Sr2ZrReO6 (space group C2/m)
functional: r2SCAN meta-GGA
computed energy gap: 0.7 eV

TiSb2S5 (space group P2)
functional: HSE06 hybrid DFT
computed energy gap: 1.8 eV

TiNbCl (space group P4/nmm)
functional: r2SCAN+D4
computed energy gap: 0.0 eV

ordered RbNa0.5Li0.5Te (space group P-4m2)
functional: HSE06 hybrid DFT
computed energy gap: 3.0 eV

Li2BaCdAs2 (space group Pmc21)
functional: r2SCAN meta-GGA
computed energy gap: 0.8 eV

KScF4 (potassium tetrafluoroscandate) (space group Cmcm)
functional: r2SCAN meta-GGA
computed energy gap: 6.7 eV

BaP2 (space group P21/c)
functional: HSE06 hybrid DFT
computed energy gap: 1.1 eV

K2CoFeTe3 (space group Cm)
functional: HSE06 hybrid DFT
computed energy gap: 0.7 eV

Hf8Pd11 (space group P4mm)
functional: r2SCAN meta-GGA
computed energy gap: 0.0 eV

Rb2NiP2 (space group Imma)
functional: HSE06 hybrid DFT
computed energy gap: 0.0 eV

quartz-type gallium orthophosphate
functional: DFT (PBE)
computed energy gap: 4.4 eV
experiment: band gap 7.1 eV

TiWC2 (space group Pnma)
functional: r2SCAN meta-GGA
computed energy gap: 0.0 eV